Calculations on PbSn2SeTe2 in No. 156 with SevenNet-0 (machine-learned potential) yield a ΔEf of -0.40 eV per atom.

With PBE, we obtain for VNbTa2C2 in No. 156 a ΔEf of -0.56 eV per atom.

Calculations on ordered CuIn0.5Al0.5Se2 in No. 82 with SevenNet-l3i5+D3(BJ) (machine-learned potential) yield a ΔEf of -0.48 eV per atom.

With r²SCAN, we obtain for AlSc2LuN4 in No. 119 a ΔEf of -1.83 eV per atom.

Calculations on YGe2SbTe5 in No. 156 with r²SCAN (remark: doubtful: it includes the strain energy of another functional's geometry) yield a ΔEf of -0.49 eV per atom.

Calculations on SnFeRu2 in No. 225 with PET-OMat-S (machine-learned potential) yield a ΔEf of 0.01 eV per atom.

Calculations on W3TaSe8 in No. 25 with PBE+D3(BJ) yield a ΔEf of -0.61 eV per atom.

Calculations on Ag2CO3 in No. 12 with PBEsol (remark: doubtful: it includes the strain energy of another functional's geometry) yield a ΔEf of -0.64 eV per atom. As measured, Ag2CO3 (P21/m) has a formation enthalpy of -506.14 kJ/mol (298 K).

Calculations on YV2Fe4Si6 in Cmcm with PBE yield a ΔEf of -0.47 eV per atom.

With PBE, we obtain for MoKO4 in No. 88 a ΔEf of -1.71 eV per atom.

With PBE, we obtain for Nb2V2ZrN5 in No. 44 a ΔEf of -1.11 eV per atom.

Calculations on InCuFeMo in No. 99 with PET-OMat-S (machine-learned potential) yield a ΔEf of 0.38 eV per atom.

Calculations on ordered Hf0.5Zr1.5CN in No. 8 with PBE yield a ΔEf of -1.40 eV per atom.

With MACE-MPA-0 (machine-learned potential), we obtain for HfNb3Ge4 in Pmmn a ΔEf of -0.29 eV per atom.

Calculations on GeBiSb3Te7 in P3m1 with r²SCAN (remark: doubtful: it includes the strain energy of another functional's geometry) yield a ΔEf of -0.14 eV per atom.

With PBE, we obtain for NbTiLaNaO6 in No. 216 (remark: doubtful: it includes the strain energy of another functional's geometry) a ΔEf of -2.89 eV per atom.

Calculations on PtLiF6 in No. 148 with PBEsol yield a ΔEf of -1.72 eV per atom.

With PBE, we obtain for ordered Cs0.5Li0.5Ta0.5Nb0.5O3 in No. 160 (remark: doubtful: it includes the strain energy of another functional's geometry) a ΔEf of -2.48 eV per atom.

With PBE, we obtain for InRh2Ge3 in No. 42 a ΔEf of -0.28 eV per atom.

Calculations on ordered In0.5Al0.5As0.5Sb0.5 in No. 156 with optB88-vdW yield a ΔEf of -0.26 eV per atom.

With PET-OMat-S (machine-learned potential), we obtain for MnW in No. 221 (remark: not the ground state) a ΔEf of 0.09 eV per atom.

With SevenNet-l3i5 (machine-learned potential), we obtain for ZnSiO3 in No. 57 a ΔEf of -2.24 eV per atom. In experiments on ZnSiO3 (phase not stated), the formation enthalpy is -1260 kJ/mol (298 K).

With PET-OMAD-S (machine-learned potential), we obtain for CsKGe2Br6 in Pm a ΔEf of -1.18 eV per atom.

With PET-MAD-S 1.6 (machine-learned potential), we obtain for TiSi2 in No. 139 a ΔEf of -0.33 eV per atom. In experiments on TiSi2 (Fddd), the formation enthalpy is -170.9 kJ/mol (powder, high-temperature calorimetry).